First-principles data

Formula; Symmetry; Case; Theory; Remark; Magnetic moment [Bohr magnetons per atom]; lab value
Mn2IrCo2PtAl2; Imma; -; PBEsol; -; 1.1; -
tetragonal GaMnGe; P4/nmm; +1% biaxial strain in the (001) plane; r2SCAN; -; 0.9; unstrained GaMnGe (P4/nmm): saturation moment per atom = 0.5533 μB (4.2 K, saturation magnetization)
Ru3Si; Fm-3m; -; HSE06; -; 1.0; -
cubic PuB12; Fm-3m; -; SCAN+rVV10; -; 0.3; -
trigonal Ni3Co4Ag; P3m1; -; PBEsol; -; 1.0; -
tetragonal Al6Fe5Mn; P4/mmm; +3.38% shear strain between [110] and [001]; LAK; -; 1.1; -
tetragonal Ni4CuCo3; P4/mmm; -; PBEsol; -; 0.9; -
rhombohedral Re2Ba6N6O; R-3; -; MS-PBEl; -; 0.0; -
monoclinic ZnAu6Mn; C2/m; -; LDA+SOC; -; 0.5; -
tetragonal MnNa2RbO4; I-4; -; LDA+U; -; 0.2; -
orthorhombic ordered MoIn0.5Ga0.5O4; Imm2; +4.5% shear strain between [001] and [010]; PBEsol; -; 0.2; -
tetragonal Zr4CoN5; I4/m; spins alternating (001) planes; PBEsol; -; 0.0; -
TiCo4Al3; I4/mmm; -; PBEsol; -; 0.1; -
cubic Ti3GeO; Pm-3m; -; r2SCAN; -; 0.6; -
rhombohedral VMn2CoO6; R3; -; PBEsol; doubtful; 0.0; -
NiF3; R-3; -; r2SCAN; -; 0.2; -
hexagonal MnLa3Sb5; P63/mcm; -; WC; -; 0.4; -
tetrataenite (FeNi); -; +2.25% shear strain between [001] and [110]; PBEsol; -; 1.6; unstrained FeNi (alloy, Fm-3m): saturation moment per atom = 1.64 μB (magnetic induction)
cubic CrCs2Br6; Fm-3m; +3% uniaxial strain along [110], other dimensions held; optB88-vdW; -; 0.3; -
tetragonal Pt2NdSiGe; I4mm; +3.6% shear strain between [001] and [100]; PBEsol; -; 0.7; -
trigonal Al2NiCo2Ru; P3m1; at 5 GPa; LDA; -; 0.1; -
hexagonal Mg5Eu; P6/mmm; -; r2SCAN; -; 1.2; -
K2BaMnV2O8; P-3m1; -1% biaxial strain in the (11-20) plane; r2SCAN; -; 0.4; -
rhombohedral ZrCuF6; R-3; -; HSE06; -; 0.1; -
orthorhombic Pt2CuPbO6; Cmmm; -; r2SCAN; -; 0.1; -
tetragonal ordered NdIn0.5Ga0.5; P4/mmm; on the lattice of La2InGa; r2SCAN; -; 1.9; -
MgVF6; Fm-3m; -; LDA; -; 0.1; -
cubic ordered NbVRuAl0.75Ga0.25; P-43m; on the lattice of Nb4Mn4Ru4Al3Ga; PBEsol; -; 0.7; -
tetragonal Al6MnBa; P4/mmm; -; PBEsol; -; 0.3; -
orthorhombic AlMn3Ta2; Cmmm; -; rVV10; -; 0.3; -
paramontroseite VO2; -; +2% uniaxial strain along [001], other dimensions held; r2SCAN; -; 0.3; -
rhombohedral Pt2VS6; R-3; spins alternating (0001) planes; HSE06; doubtful: the run may have ended in a false, metastable or unconverged electronic or spin state; 0.0; -